Simulation summary

tetragonal vanadium fluoride VF2 (space group P4_2/mnm) (+0.5% biaxial strain in the (001) plane) was studied in HSE03, where its computed band gap equals 2.74 eV.

Within revPBE, fcc Fe (space group Fm-3m) (remark: not the ground state) is found to have a largest spin moment on one atom of 1.358 μB. Measurements on it find an ordered moment of 0.7 μB (γ (fcc), for Fe, approximate, metastable γ-Fe at low temperature).

Within DFT-PBEsol, cubic BP is found to have a computed smallest direct gap of 3.371 eV. Measurements on BP (F-43m) find a smallest direct gap of 4.25 eV (film, photo- and electroreflectance).

Within HSE06@PBE, tetragonal HfSrO3 (+1.5% biaxial strain in the (001) plane) is found to have a computed band gap of 5.76 eV. Measurements on unstrained HfSrO3 (cubic perovskite, Pm-3m) find a band gap of 6.1 eV.

Within DFT-PBE, monoclinic iridium cobalt silicide Ir3Co5Si8 (space group Cm) is found to have a volume of 12.7 Å³/atom.

monoclinic BaPI (space group Cc) (+0.8% biaxial strain in the (010) plane) was studied in PBE+D3, where its computed band gap equals 0.24 eV.

hexagonal GaPtMn was studied in DFT-PBEsol (remark: doubtful: it includes the strain energy of another functional's geometry), where its energy of formation equals -0.38 eV/atom.

Within DFT-PBEsol, Mo (at 4 GPa) is found to have a lattice constant a of 3.116 Å, a density of 10.53 g/cm³, a mean distance to the nearest neighbour of 2.699 Å, a shortest distance from Mo to its first shell of neighbours of 2.699 Å, a longest distance from Mo to its first shell of neighbours of 2.699 Å and a change in volume of -1.378 %. As measured, Mo (Im-3m) at ambient pressure has a = 3.147 Å (powder, 298 K, X-ray diffraction). As measured, Mo (cubic, Im-3m) at ambient pressure has a density of 10.2 g/cm³.

Within PET-OMAD-S (machine-learned potential), rhombohedral NbMo3 intermetallic (space group R-3m) is found to have a shear modulus (Hill average) of 81.04 GPa, a Young's modulus (Hill average) of 218.0 GPa, an elastic constant C11 of 337.9 GPa, an elastic constant C12 of 172.4 GPa, an elastic constant C13 of 193.0 GPa and an elastic constant C33 of 312.8 GPa.

Within Stillinger-Weber (force field), trigonal Zn2SSe (space group P3m1) (-0.75% uniaxial strain along [0001]) is found to have an energy relative to the unstrained cell of 0.419 meV/atom and a uniaxial stress, positive in tension of -0.932 GPa.

Cu6AlSn (space group Pmm2) was studied in DFT-PBEsol, where its volume equals 12.9 Å³/atom.

Within revPBE, a nanosheet of BiSbI6 (+2% uniaxial strain along a shortest lattice vector) is found to have a mean electron mass of 0.71 m_e.